| crystal | space group | case | method | remark | theoretical Eg [eV] | measured |
|---|---|---|---|---|---|---|
| Sb2S2Te | R-3m | +1.5% biaxial strain in the (0001) plane, other dimensions held | rev-vdW-DF2 | - | 0.63 | - |
| GaAlBAs3 | P3m1 | - | DFT-PBEsol | - | 0.24 | - |
| calcium cadmium zinc sulfide (CaCdZn2S4) | Amm2 | uniaxial strain ∥ [100]: +1.5%, transverse dimensions constant | r²SCANh | - | 2.74 | - |
| ordered Sc0.4In0.4Al0.2N | R3m | - | HISS | - | 3.61 | - |
| ScTaN2O | Pmc21 | - | HISS+SOC | - | 3.02 | - |
| NaZnSO4F | C2/c | - | DFT-r2SCAN | - | 5.32 | - |
| TiNBr | R-3m | - | r²SCAN+rVV10 | - | 0.77 | - |
| Cs4BiAsSb4 | Fmm2 | - | r²SCAN-L | - | 0.44 | - |
| spinel ZnGa2O4 | - | - | PBEsol+D3(BJ) | - | 2.38 | - |
| Re3Si | Pm-3n | - | HISS | - | 0.00 | - |
| zirconium silicide (Zr2Si) | I4/mcm | (001) biaxial strain, ε = +0.8% | DFT (LDA) | - | 0.00 | unstrained Zr2Si (tetragonal, I4/mcm): band gap 0 eV (metallic, no gap) |
| CdTlGaSe2Te2 | C2 | - | DFT-HSE06 | - | 1.18 | - |
| anti-NiAs-type NbN | - | - | DFT-HSE06 | - | 0.00 | NbN (Fm-3m): band gap 0 eV (a metal, no gap) |
| Mg4RhPd2Au | R-3m | +2% uniaxial strain along [0001] | HISS+SOC | - | 0.00 | - |
| ordered Sn0.25Si0.75 | P-4m2 | under uniaxial strain of -3% in the [100] direction | LMBJ | - | 0.38 | - |
| SiHF3 | Cmc21 | at 4.5 GPa | SOGGA | - | 8.09 | - |
| intermetallic TaAu5 | C2/m | (001) biaxial strain, ε = +1.5% | DFT (LDA) | - | 0.00 | - |
| vanadium chromium carbide (VCrC) | P3m1 | - | AM05 | - | 0.00 | - |
| TaMoSiC3 | P3m1 | - | TM | - | 0.00 | - |
| Mo2AlC MAX phase | - | - | DFT-HSE06 | - | 0.00 | - |
| BaCO3 | R3m | -0.5% biaxial strain in the (0001) plane | OFR2 | - | 4.62 | - |
| Ta2V3 | Fmmm | - | DFT-r2SCAN | - | 0.00 | - |
| In7NAs6 | R3 | - | PBEsol+D3(BJ) | - | 0.00 | - |
| potassium molybdenum fluoride (K2MoF5) | P4/mmm | - | GW (G0W0@r²SCAN) | not the ground state | 5.09 | - |